Computed values

Within DFT (r2SCAN), LiTaO3 (P-1) is found to have a magnetization M of 0.0 μ_B/atom. Cu21Mn3Si3O12(PO4)5 (P1) was studied in DFT (r2SCAN), where its K_0 equals 71 GPa. Within DFT (r2SCAN), BaSc3Os2Ge (P4/nmm) is found to have a K_0 of 65 GPa. Ba3SnMo4O16 (C2) was studied in DFT (r2SCAN), where its density equals 4.89 g/cm^3, its energy above the lowest-energy combination of other phases equals 34 meV per atom and its atomization energy per atom equals 5.76 eV/atom. Within DFT (r2SCAN), PrCuS2 (P21/c) is found to have a density of 5.49 g/cm^3 and an energy above the lowest-energy combination of other phases of -32 meV per atom. Within HSE06, as a correction to r2SCAN, Cs2Cu2TiGeO6 (001) (P21/m) is found to have an ionization energy (HSE06) of 2.78 eV and a HSE06 electron affinity of 0.41 eV. Zn2TiGe2O8 (Cmc21) was studied in DFT (r2SCAN), where its volume per atom equals 10 Å3/atom. Ni3Si4O12 (P-1) was studied in r2SCAN+U, where its largest atom-resolved magnetic moment equals 1.73 μ_B, its saturation magnetisation μ_0M_s equals 0.00 T and its energy by which FM order is favored over the best competing order equals -12 meV per magnetic atom. Within r2SCAN+rVV10, LiIrGa2 (Fm-3m) is found to have a volume per atom of 14 Å3/atom. Experiment gives LiIrGa2 (Fm-3m) a volume of 13.53 Å³/atom (diffraction). The (10-10) surface of Ti3SiN2 (P63/mmc) was studied in DFT (r2SCAN), where its E_surf equals 1.6 J/m^2. Cu3PSe2S2 (Pc) was studied in DD-RSH-CAM with spin-orbit coupling, where its calculated band gap E_g equals 1.8 eV. Within r2SCAN+rVV10, Rb2MgIn7 (P-4m2) is found to have a K_0 of 32 GPa.